Computed values

Formula; Space group; Case; Theory; Remark; Theoretical energy band gap [eV]; expt.
Sc2Ge; P4/nmm; -; HSE12s; -; 0.00; -
ZrSn2S4Se2; P3m1; -3% uniaxial strain along [11-20]; rVV10; -; 0.32; -
BaSr2In3Sn3H3; R3; -; rev-vdW-DF2; -; 0.42; -
SiGe4C; P3m1; -; r²SCAN+SOC; -; 0.00; -
Ga3B4Sb7; R3m; -; r²SCAN; -; 0.00; -
BaCa2Se2S; Imm2; -; SOGGA; -; 1.82; -
V6WSn; Pm-3; -; HSE12; -; 0.00; -
PdPtNi2GeSi; P4mm; -0.8% uniaxial strain along [110]; r²SCAN+rVV10; -; 0.00; -
Cd2ZnF6; P-3m1; -; HSE; -; 4.53; -
BaSrMnWO6; F-43m; -; PBEsol+DMFT; -; 2.41; -
NbNi4Ga; C2/m; +2% biaxial strain in the (010) plane, other dimensions held; LDA; -; 0.00; -
barium aluminum tantalate; Fm-3m; -; mTASK; -; 4.85; -
selenium disulphide; C2; -; DD-RSH-CAM; -; 2.60; -
KInO2; P6_3/mmc; -; r²SCAN; -; 2.81; -
InBPSb; R3m; -1.5% uniaxial strain along [0001]; PBEsol+D3; -; 0.56; -
Sr2Mg4Bi3Sb; Amm2; -; r²SCAN+rVV10; -; 0.44; -
Ag3PoF; Pm-3m; -; HSE; -; 0.00; -
LiCu3TiTe4; P-43m; -; HSE; -; 1.79; band gap = 1.34 eV (powder, diffuse reflectance)
RuGe; P6/mmm; -; HSE; -; 0.00; RuGe (B20 cubic, P213): band gap = 0.15 eV (ceramic, electrical resistivity)
Li2HgSiS3Se; Cm; -; HSE; -; 2.61; -
barium carbonate; Imm2; -; WC; -; 4.34; -
Ca2AsP7; P1; -; SOGGA11-X; -; 2.66; -
cadmium(II) telluride; -; +2% uniaxial strain along [001]; HSE; -; 1.47; unstrained CdTe (F-43m): band gap = 1.5 eV (bulk)
Li2CdSnTe3Se; Cm; -; HSE; -; 1.58; -
Ag3Cd2BiO6; C2/m; -3% biaxial strain in the (010) plane; HSE; doubtful; 0.87; -
RbPSe3; Immm; on the lattice of RbPS3; HSEsol; -; 1.14; -
fergusonite lanthanum orthoniobate; C2/c; -; optB86b-vdW; -; 3.86; band gap = 4.35 eV (monoclinic fergusonite, powder, UV-vis diffuse reflectance)
ScZr3; Pmm2; -; rev-vdW-DF2; -; 0.00; -
corundum-type diindium trisulfide; -; +3% shear strain between [0001] and [1-100]; DD-r²SCANH; -; 1.77; unstrained In2S3 (β, I41/amd): band gap = 2.1 eV (indirect)
BiSeO; I4/mmm; at 2 GPa; EV93; -; 0.82; -
Ga4B2As3Sb3; P3m1; +1.5% biaxial strain in the (0001) plane, other dimensions held; N12; -; 0.00; -
LaAgOSe; P4/nmm; +1% uniaxial strain along [001]; HSE; -; 2.16; -